Computed values

Within r2SCAN, cubic perovskite thallium manganese fluoride (remark: not the ground state) is found to have an arithmetic mean of the Voigt and Reuss shear moduli of 29.46 GPa, a polycrystalline Young's modulus (Hill) of 78.51 GPa, a C11 of 127.6 GPa, a C12 of 53.49 GPa, a C44 of 25.25 GPa and a largest local magnetic moment (spin contribution) of 4.624 μ_B. As measured, it has an ordered moment of 4.9 μB (for Mn, neutron powder diffraction). B8 magnesium telluride was studied in r2SCAN, where its arithmetic mean of the Voigt and Reuss shear moduli equals 24.22 GPa, its polycrystalline Young's modulus (Hill) equals 62.69 GPa and its total energy per atom referenced to the wurtzite (B4) structure equals 61.07 meV/atom. Ti₂Nb₃N₅ in I4/mmm, no. 139 was studied in PET-OMat-S (machine-learned potential), where its arithmetic mean of the Voigt and Reuss shear moduli equals 119.6 GPa, its polycrystalline Young's modulus (Hill) equals 314.2 GPa, its C11 equals 466.1 GPa, its C12 equals 265.5 GPa, its C13 equals 138.5 GPa and its C33 equals 516.7 GPa. Within PET-OMat-S (machine-learned potential), PtNiSn2 in P-3m1 is found to have an arithmetic mean of the Voigt and Reuss shear moduli of 42.41 GPa, a polycrystalline Young's modulus (Hill) of 113.4 GPa, a C11 of 152.7 GPa, a C12 of 102.7 GPa, a C13 of 82.23 GPa and a C33 of 207.9 GPa. Within MACE-MPA-0 (machine-learned potential), PdPtGeSi in Pmc2₁, no. 26 is found to have an arithmetic mean of the Voigt and Reuss shear moduli of 51.47 GPa and a polycrystalline Young's modulus (Hill) of 138.1 GPa. Within EDIP (force field), 4H-silicon carbide is found to have an arithmetic mean of the Voigt and Reuss shear moduli of 152.2 GPa, a polycrystalline Young's modulus (Hill) of 372.9 GPa, a relative energy E_rel (reference: P3m1 structure) of 0.00 meV/atom, a ν_VRH of 0.225, a theoretical Vickers hardness (Hv, empirical model) of 22.98 GPa and a vL (polycrystal) of 11.56 km s⁻¹. Experimentally, it has a Young's modulus of 480 GPa (4H, single crystal, 298 K, p-type layer, doubly-clamped beams, resonant beam frequency), a Poisson's ratio of 0.14 (4H, single crystal, 298 K), a Knoop hardness of 24.26 GPa (4-layer polytype, ceramic, 300 g load, mixed 4H/6H, powder with 0.6 wt% O) and a longitudinal speed of sound of 13.5 km/s (4H). Experimentally, SiC (phase not stated) has a shear modulus of 186 GPa. MgMnOS in Cm was studied in CHGNet 0.3.0 (machine-learned potential), where its arithmetic mean of the Voigt and Reuss shear moduli equals 33.01 GPa, its polycrystalline Young's modulus (Hill) equals 88.02 GPa, its ν_VRH equals 0.333, its vL (polycrystal) equals 5.978 km s⁻¹, its transverse elastic wave velocity in the polycrystal equals 2.991 km s⁻¹ and its Debye temperature ΘD from the average sound velocity equals 411.4 K. Within SevenNet-l3i5 (machine-learned potential), willemite-II silicon nitride is found to have an arithmetic mean of the Voigt and Reuss shear moduli of 150.8 GPa, a polycrystalline Young's modulus (Hill) of 377.0 GPa and a relative energy E_rel (reference: P63/m structure) of 93.41 meV/atom. Experiment gives Si3N4 (P63/m) a shear modulus of 121 GPa (ceramic, hot-pressed NC-132, with sintering additive, uncorroded). Experiment gives Si3N4 (hexagonal) a Young's modulus of 304 GPa. Within PBE, Ga2AlBi3 in P63mc (remark: doubtful) is found to have an arithmetic mean of the Voigt and Reuss shear moduli of 21.27 GPa, a polycrystalline Young's modulus (Hill) of 53.50 GPa, a C11 of 68.45 GPa, a C12 of 26.00 GPa, a C13 of 15.97 GPa and a C33 of 78.47 GPa. Within PBEsol, AlBaBO₃F₂ in P6̄2c, no. 190 is found to have an arithmetic mean of the Voigt and Reuss shear moduli of 40.41 GPa, a polycrystalline Young's modulus (Hill) of 103.1 GPa, a C11 of 156.9 GPa, a C12 of 78.70 GPa and a C13 of 40.03 GPa. Within SevenNet-0 (machine-learned potential), Nb₂Ti₂HfN₅ in R3m, no. 160 is found to have an arithmetic mean of the Voigt and Reuss shear moduli of 92.68 GPa, a polycrystalline Young's modulus (Hill) of 249.6 GPa, a C11 of 396.0 GPa, a C12 of 197.7 GPa, a C13 of 232.6 GPa and a C33 of 324.1 GPa. Within MACE-MPA-0 (machine-learned potential), delta-TiH2 in Fm-3m (remark: doubtful: the cell is unstable against strain in DFT) is found to have an arithmetic mean of the Voigt and Reuss shear moduli of 64.72 GPa, a polycrystalline Young's modulus (Hill) of 171.3 GPa, a C11 of 220.7 GPa, a C12 of 132.4 GPa, a C44 of 83.63 GPa and a ν_VRH of 0.324.